{"compound": "perovskite BaSnO3", "system": "Amm2 starting geometry", "observed": "density 7.24 g/cm³, a = 4.119 Å (cubic perovskite, XRD)", "method": "PBEsol", "density [g/cm^3]": 7.140, "average nearest-neighbor distance [angstrom]": 2.239, "lattice parameter a [angstrom]": 4.135, "min. NN distance for Sn [angstrom]": 2.067}
{"compound": "Hf2Nb2TaC5", "space_group": "R3m", "method": "SevenNet-l3i5 (machine-learned potential)", "lowest zone-center optical phonon frequency (negative if imaginary) [cm^-1]": 71.88}
{"compound": "wurtzite CdO", "space_group": "P6_3mc", "method": "PBEsol", "shear modulus (VRH average) [GPa]": 16.27, "Hill Young's modulus EH [GPa]": 46.36, "elastic stiffness constant C11 [GPa]": 137.2, "elastic stiffness constant C12 [GPa]": 105.2, "elastic stiffness constant C13 [GPa]": 90.77, "elastic stiffness constant C33 [GPa]": 103.7}
{"compound": "Mg4S3Te", "space_group": "P3m1", "method": "AM05", "average electron effective mass [m_0]": 0.25}
{"compound": "MgCoO2", "space_group": "R-3m", "method": "LDA", "D(E) averaged from about 0.2 eV below to about 0.2 eV above EF [states/eV per atom]": 0.764, "⟨vF⟩ [10⁵ m/s]": 1.094, "spin polarization ratio near the Fermi energy [%]": -100, "largest local magnetic moment (spin contribution) [μ_B]": 2.543}
{"compound": "CuNi3Sn2Bi", "space_group": "Cm", "method": "PBEsol", "shortest Bi nearest-neighbour distance [angstrom]": 2.543, "d_max from Bi to its first coordination shell [angstrom]": 2.835}
{"compound": "YLu3Ni4Sb4", "space_group": "P-43m", "system": "P = 3 GPa", "method": "r2SCAN", "remark": "without LO-TO splitting", "ω_max(Γ) [cm^-1]": 226}
{"compound": "ordered BaZr0.5Ti0.5O3", "space_group": "P4/mmm", "system": "P = 8 GPa", "method": "r2SCAN", "hole conductivity effective mass (directional harmonic mean) [m_0]": 1.256}
{"compound": "Cu3SSe2", "space_group": "Cmcm", "method": "MACE-MPA-0 (machine-learned potential)", "shear modulus (VRH average) [GPa]": 21.78, "Hill Young's modulus EH [GPa]": 58.99, "Poisson's ratio νH in the Hill approximation": 0.354, "vL (polycrystal) [km s⁻¹]": 4.184, "shear sound speed (polycrystalline) [km s⁻¹]": 1.987, "Debye temperature derived from elastic moduli [K]": 249.0}
{"compound": "L12 AgAu3", "space_group": "Pm-3m", "method": "PBEsol", "formation enthalpy [eV per atom]": -0.05}
{"compound": "B2 AlRu", "space_group": "Pm-3m", "observed": "band gap 0 eV (metallic, no gap)", "method": "SCAN", "calculated energy band gap [eV]": 0.00}
{"compound": "LiCr2InF8", "space_group": "I422", "method": "PBE", "formation enthalpy [eV per atom]": -2.46}